Computed values

As measured, ScNbO4 (monoclinic wolframite-type, P2/c) has a band gap of 4.8 eV (powder, UV-vis diffuse reflectance). When ScNbO₄ (scandium niobate) in Cmmm is calculated with HSE, the calculated minimum vertical band gap is 3.672 eV.

We ran HSE06@PBE on ordered Sn₀.₂Si₀.₈C in P3m1 and found that its calculated minimum vertical band gap is 3.416 eV.

When TiO2 (anatase, I41/amd) is measured, the smallest direct gap is 3.5 eV. When TiO₂ (titanium dioxide) in C222₁ is calculated with GGA-PBEsol, the calculated minimum vertical band gap is 3.225 eV.

We ran GGA-PBEsol on Hg1 Te6 Zn5 in Cm (biaxial ε∥ = -1%, (100) plane) and found that its calculated minimum vertical band gap is 0.833 eV.

In experiments on unstrained LiF (Fm-3m), the band gap is 14.4 eV. We ran GW (G₀W₀@PBE) on rock-salt lithium fluoride (-0.5% strain applied along the [001] axis) and found that its calculated minimum vertical band gap is 13.31 eV.

When ordered La₄N₂S₁.₅Se₁.₅ in Pm ((001) biaxial strain, ε∥ = -2.25%, ε⊥ = 0) is calculated with HSE06@PBE, the calculated minimum vertical band gap is 2.368 eV.

When zinc-blende germanium carbide is calculated with GFN1-xTB (tight binding), the calculated minimum vertical band gap is 3.019 eV.

When ordered Ge₀.₇₅Si₀.₂₅ in C2/m is calculated with GGA-PBE (remark: doubtful: the gap is so narrow that the bands may be crossed or inverted), the calculated minimum vertical band gap is 0.131 eV.

We ran LDA on InAlZnO4 in R3m and found that its calculated minimum vertical band gap is 1.931 eV.

Measurements on LaLuO3 (Pnma) find an optical gap of 5.6 eV (at an unstated temperature, on a single crystal). When LaLuO₃ (lanthanum lutetium oxide) in P3m1 (biaxial ε∥ = +1.2%, (0001) plane) is calculated with HSE06@PBE, the calculated minimum vertical band gap is 5.991 eV.

When ordered Zr₀.₇₅Ti₀.₂₅O₂ in I-42m is calculated with LDA, the calculated minimum vertical band gap is 3.550 eV.

We ran vdW-DF-C09 on Li1 O1 Sb1 Se1 in R3m and found that its calculated minimum vertical band gap is 1.958 eV.